Simulation summary

AgGa11O12F12 in C2 by r2SCAN+rVV10 => V/N 10.6 A^3/atom
RbAlTe2(110) surface in I4/mcm, against: water by G₀W₀@r2SCAN, with the vacuum from r2SCAN => quasiparticle ionisation energy (IE) from G_0W_0 4.36 eV, G0W0 electron affinity 0.94 eV
nepheline (NaAlSiO4) in P6_3 by r²SCAN => V/N 12.6 A^3/atom; vs observed: volume = 13.09 Å³/atom (diffraction)
Mn2Rh4GaBi2 in Cmcm by r²SCAN (remark: the magnetic order is undecided) => total magnetic moment per atom 1.01 μB/atom
NaYMnWO6 in P-1 by r²SCAN => modulus of elasticity in shear 69 GPa, modulus of elasticity 178 GPa
Ba2SrSc2WO9 in P-3m1 by HSE06 => V/N 13.7 A^3/atom
MoAs in P-6m2, (10-11) surface by r²SCAN => γ_surf 1.60 J m-2
MgVO2 in P4/m by HSE06 => highest magnetic moment on any atom 2.19 μ_B, magnetization 0.00 T, energy change from FM to the most stable non-FM ordering -250 meV per magnetic atom
Sc2CoGe6 in C2/m by r²SCAN => mass density 6.20 g cm⁻³, formation energy ΔEcp relative to the most competing phases -1 meV/atom, energy of cohesion 4.44 eV atom⁻¹, total DOS at the Fermi energy 0.36 per eV per atom
NaCuMgTe2 in P3m1 by HSEsol => calculated Eg^dir 1.91 eV, calculated band gap including spin-orbit coupling 1.73 eV, mass density 4.56 g cm⁻³, formation energy ΔEcp relative to the most competing phases 5 meV/atom
CsTa(PO4)2 in P-3 by r2SCAN+rVV10 => formation energy per atom -2.72 eV atom⁻¹
Sr3LaAlNb4SiO14 in P2_1 by SCAN => V/N 13.3 A^3/atom
Al3F11 in P21/c, (10-1) surface by r²SCAN => γ_surf 1.03 J m-2
Nd6ScMg22 in R3m, H interstitial defect (H(i)) by r²SCAN (remark: 4f moments left out) => H binding energy (one added atom) 1.21 eV, relaxation volume Ω_rel of an interstitial hydrogen atom 0.5 Å³, net cell magnetic moment change ΔM for one added H atom 0.77 μ_B
Cs2MgCl4 in I4/mmm by HSE06 => calculated band gap Eg 6.35 eV
SrLaMgAsO6 in R3 by r²SCAN => V/N 11.5 A^3/atom
KMg2V4Si8O24 in C2/m, neutral missing K atom (Va(K)) by r²SCAN => vacancy-induced change in total magnetic moment 0.00 μ_B
MgBe2N2(0001) surface in P6_3/mmc by r²SCAN => γ_surf 1.35 J m-2
Cs3LuAs2(110) surface in Ibam by r²SCAN => γ_surf 0.22 J m-2
HgCdTeSe in I2_12_12_1 by HSE06 => calculated Eg^dir 0.63 eV, calculated band gap including spin-orbit coupling 0.42 eV
NaLiTlMgSbSe4 in P63mc, (0001) surface by r2SCAN+rVV10 (remark: may be polar) => γ_surf 0.38 J m-2
AgIn5Hf2(BO3)8 in P-1 by r²SCAN => r2SCAN electronic dielectric constant 3.56
Au2SiO3(001) surface in P4_1 by r²SCAN => γ_surf 0.64 J m-2
LaCuOS (lanthanum copper oxysulfide) in P4/nmm, (102)-oriented surface by r²SCAN => ionization potential 3.61 eV